Compound; Space group; Case; Method; Remark; Result; experiment
La2Bi2O4I3Br; I4mm; -; DSH; -; calculated direct gap Eg,dir 3.478 eV; -
Y4PdPtN4; Cmmm; on the lattice of La4PdPtN4; DFT-HSE06; doubtful; calculated direct gap Eg,dir 0.410 eV; -
CdSnZn2Te4; I-4; (001) biaxial strain, ε∥ = +1.5%, ε⊥ = 0; CAM-B3LYP; -; calculated direct gap Eg,dir 4.272 eV; -
AsCl3; R-3; at 3 GPa; evGW0@r²SCAN; -; calculated direct gap Eg,dir 5.894 eV; -
Y2GeBr2; P-3m1; cell parameters taken from La2GeBr2; HSE06+D3(BJ); -; calculated direct gap Eg,dir 1.556 eV; -
antiferrodistortive STO; -; (001)-plane biaxial strain: -1%; PBEsol0; -; calculated direct gap Eg,dir 4.152 eV; unstrained SrTiO3 (I4/mcm): band gap = 3.2 eV (single crystal, 4.2 K, spectroscopic ellipsometry)
zinc hexafluorozirconate (ZnZrF6); P-31c; cell parameters taken from ZnTiF6; DFT (LDA); -; calculated direct gap Eg,dir 5.883 eV; -
LaAuO2; P2/c; -; optPBE-vdW; -; calculated direct gap Eg,dir 1.359 eV; -
ilmenite-type magnesium metastannate; -; -; r²SCAN+rVV10; -; calculated direct gap Eg,dir 3.642 eV; -
CsAuS2O8; P-1; -; DFT (LDA); -; calculated direct gap Eg,dir 2.056 eV; -
Ga6AlPSb6; Imm2; -; DFT-HSE06; -; calculated direct gap Eg,dir 0.943 eV; -
Cu2SO3; P21/c; -; DFT-PBEsol; -; calculated direct gap Eg,dir 1.684 eV; -
BaSrO2; P-6m2; -; DFT-PBEsol; -; calculated direct gap Eg,dir 2.845 eV; -
C2H4Sb4; Cc; -; HSE06+D3(BJ); -; calculated direct gap Eg,dir 1.717 eV; -
Kr; Im-3m; -; HSEsol; -; calculated direct gap Eg,dir 8.616 eV; Kr (Fm-3m): band gap = 11.6 eV (exciton series limit in absorption and reflection)
silver aluminium sulfide (AgAlS2); P3m1; [1-100]–[0001] shear strain: +3%; DFT-HSE06; -; "calculated direct gap Eg,dir 2.928 eV; hole eff. mass (directional harmonic avg.) 0.660 mₑ; strain energy 1.163 meV per atom; stress in shear 0.678 GPa"; unstrained AgAlS2 (I-42d): band gap = 3.13 eV (single crystal, room-temperature gap)